In experiments on HfMn2 (P63/mmc), the formation enthalpy is -60.9 kJ/mol, or -0.2104 eV/atom (powder, high-temperature direct synthesis calorimetry).
Q: What does BEEF-vdW give for C14 HfMn2 [P63/mmc]?
A: The heat of formation is -0.25 eV per atom.